[WC] CrB-type vanadium monoboride, -0.75% biaxial strain parallel to (001): calculated VBM–CBM gap = 0.00 eV [experiment: unstrained VB (Cmcm): band gap 0 eV (metallic, no gap)]
[rSCAN] WMoSe₄, two-dimensional structure, biaxially strained in plane by +2%: strain energy Es = 10.86 meV/atom, mean in-plane stress (σxx + σyy)/2 (negative in compression) = 2.777 N/m
[revPBE] TaWC [P3m1]: density of states N(E) averaged over approximately EF ± 0.2 eV = 0.327 states/eV per atom, avg. Fermi velocity vF = 6.724 10⁵ m/s
[DFT (PBEsol)] rutile ruthenium dioxide, -2.4% biaxial strain parallel to (001): out-of-plane strain ε⊥ for the (001) orientation = 1.763 %
[DFT-LDA] K₄CdAs₂ [R-3m]: average volume per atom = 35.0 Å3/atom [experiment: volume 38.42 Å³/atom (diffraction)]
[GLLB-SC] InAlSb2 [P3m1]: calculated min. direct gap = 0.903 eV
[DFT (PBEsol)] Ag₅PS₄ [Cmc2₁]: average volume per atom = 19.4 Å3/atom
[PET-OMat-S (machine-learned potential)] NiCuAl [F-43m], at the lattice parameters of PtCuAl: softest optical mode frequency at q = 0 (negative if unstable) = 136.3 cm-1